First-principles data

| Compound | Space group | measured | Method | Result |
|---|---|---|---|---|
| EuLaO2Se | #63 | - | the Hubbard-I limit (on PBEsol, with multiplets scaled to measurement) | CT energy (filled bands → 4f) 2.3 eV; Hubbard-I lanthanide valency 3 |
| olivine-type magnesium thioaluminate | - | band gap = 4.33 eV (single crystal, 13 K, optical absorption) | HSEsol | calculated band gap 4.0 eV |